{"formula": "TaWCo6", "sg": "P-6m2", "case": "biaxial ε_∥ = +1%, (10-10) plane", "xc": "EAM (force field)", "strain-induced change in total energy [meV atom⁻¹]": -1.593, "mean in-plane normal stress in the tension-positive convention [GPa]": -0.397}
{"formula": "RbErFeSe3", "sg": "Cmcm", "xc": "PBE", "atomic volume [Å3/atom]": 28.7}
{"formula": "TiReS4", "case": "sheet, strained +1.5% along both in-plane axes", "xc": "PBE", "work function φ [eV]": 5.87}
{"formula": "monoclinic hafnium(IV) oxide", "sg": "P21/c", "case": "biaxial ε_∥ = -0.5%, (100) plane", "xc": "PBE", "atomic volume [Å3/atom]": 11.8, "observed": "unstrained HfO2 (P21/c): volume = 11.53 Å³/atom (diffraction)"}
{"formula": "InAl7P5As3", "sg": "Cm", "xc": "HSE06@PBE", "calculated E_gap [eV]": 2.20}
{"formula": "Y2FeIn", "sg": "P63cm", "xc": "PBE", "atomic volume [Å3/atom]": 23.1}
{"formula": "KLiSO", "sg": "P3m1", "xc": "SevenNet-0 (machine-learned potential)", "lowest Γ-point phonon frequency excluding acoustic modes (imaginary reported as negative) [1/cm]": -45.04}
{"formula": "KMn2As2O8", "sg": "R-3", "xc": "PBE+U", "atomic volume [Å3/atom]": 15.8}
{"formula": "Mn2Co2N", "sg": "P4/mmm", "case": "biaxial ε_∥ = +1%, (110) plane", "xc": "PBEsol", "strain perpendicular to the (110) plane [%]": -0.554}
{"formula": "Y2InN3", "sg": "C2/m", "xc": "PBE", "remark": "doubtful", "CBM effective mass [m_e]": 0.40}
{"formula": "K2GaBO4", "sg": "F-43m", "case": "under 7.5 GPa", "xc": "r2SCAN", "atomic volume [Å3/atom]": 12.7}
{"formula": "Sn4Si4C5Ge3", "sg": "P3m1", "xc": "PBE", "density of electronic states g(E) within roughly 0.4 eV on either side of the Fermi level [states/eV per atom]": 0.186}
{"formula": "TiZr2NbN4", "sg": "Cmmm", "xc": "PET-MAD-S 1.6 (machine-learned potential)", "arithmetic mean of the Voigt and Reuss shear moduli [GPa]": 123.9, "Young's modulus E in the Hill approximation [GPa]": 315.7}
{"formula": "Hf2NbTiSi4", "sg": "Pm", "xc": "SevenNet-0 (machine-learned potential)", "formation enthalpy [eV/atom]": -0.78}
{"formula": "fluorite-type barium dibromide", "xc": "PET-MAD-S 1.6 (machine-learned potential)", "arithmetic mean of the Voigt and Reuss shear moduli [GPa]": 10.14, "Young's modulus E in the Hill approximation [GPa]": 26.86, "C11 [GPa]": 45.15, "C12 [GPa]": 15.52, "C44 [GPa]": 7.84, "ν_H": 0.324}
{"formula": "PtPdSi2", "sg": "Pmc21", "case": "+4.5% shear strain between [010] and [100]", "xc": "PET-OMAD-S (machine-learned potential)", "strain-induced change in total energy [meV atom⁻¹]": 6.993, "σ_shear [GPa]": 3.431}
{"formula": "Ga7AlP8", "sg": "P3m1", "case": "biaxial ε_∥ = -3%, (0001) plane", "xc": "r2SCAN", "calculated E_gap [eV]": 1.48}
{"formula": "Au2ClBr", "sg": "P3m1", "xc": "r2SCAN", "atomic volume [Å3/atom]": 25.7}
{"formula": "Cu2InGaO4", "sg": "P-3m1", "case": "biaxial ε_∥ = -2.4%, (0001) plane", "xc": "MACE-MPA-0 (machine-learned potential)", "atomic volume [Å3/atom]": 12.5}
{"formula": "Ti3VO8", "sg": "P-4m2", "case": "+1.6% uniaxial strain along [001]", "xc": "PBE", "remark": "doubtful", "density of electronic states g(E) within roughly 0.4 eV on either side of the Fermi level [states/eV per atom]": 0.242, "spin polarization near E_F [%]": 89.07}
{"formula": "plumbous oxide", "case": "sheet", "xc": "HSE06", "IP [eV]": 5.32}
{"formula": "Ca7La", "sg": "P-6m2", "case": "biaxial ε_∥ = -1%, (0001) plane", "xc": "SevenNet-0 (machine-learned potential)", "atomic volume [Å3/atom]": 41.1}
{"formula": "Li3Cd2VO6", "sg": "C2/m", "xc": "PBE+U", "magnetic moment [μB per atom]": 0.00}
{"formula": "InBNP", "sg": "R3m", "xc": "PBE+D3(BJ)", "formation enthalpy [eV/atom]": -0.22}